DFT results

According to r2SCAN+rVV10, V2CrS4Se2 (P3m1) (remark: doubtful) has a ΔH_f of -0.9 eV atom⁻¹.
According to SevenNet-0 (machine-learned potential), ordered Cd0.75Zn0.25S0.5Te0.5 (P3m1) has a ΔH_f of -0.5 eV atom⁻¹.
At the r²SCAN level, In2Al5P3As4 (R3m) (pressure: 1 GPa) shows an average electron effective mass of 0.33 m0.
At the PET-MAD-S 1.6 (machine-learned potential) level, CsUO3Br (P21/m) (+3% uniaxial strain along [010]) shows a volume of 25 Å3/atom.
At the SOGGA level, VMoCu14 (Imm2) shows a net magnetic moment μ of 0.1 μ_B/atom.
According to LDA, Mg3CoAu2 (P4/mmm) has a ΔH_f of -0.3 eV atom⁻¹.
According to r2SCAN-L, hcp Ni (P63/mmc) (under uniaxial strain of +3% in the [0001] direction, other dimensions fixed) has a N(E) within ~0.2 eV of E_F of 1.686 states/eV per atom, an average v_F of 2.493 10⁵ m/s, a spin polarisation near the Fermi level of -80.65 %, a highest spin magnetic moment among all atomic sites of 0.681 Bohr magnetons, an E_strain of 10.29 meV atom⁻¹ and a longitudinal stress in uniaxial tension (+) or compression (−) of 9.351 GPa. Measurements on unstrained Ni (Fm-3m) find an ordered moment of 0.62 μB (for Ni, neutron scattering).
At the GGA-PBEsol level, LT-TiPtGe shows an average electron effective mass of 0.54 m0.
At the MACE-MPA-0 (machine-learned potential) level, rutile SnO2 (P42/mnm) (-3% biaxial strain in the (100) plane) shows an E_strain of 18.05 meV atom⁻¹ and an average in-plane normal stress (+ tensile, − compressive) of -7.677 GPa.
According to HSE, CuBiTe (C2/c) has a ΔH_f of -0.1 eV atom⁻¹.
At the WC level, RuAu7 (Fm-3m) (on the lattice of RuIr7) shows a net magnetic moment μ of 0.0 μ_B/atom.
At the PBEsol+U level, InMnVF6 (P-31c) shows a highest spin magnetic moment among all atomic sites of 4.664 Bohr magnetons.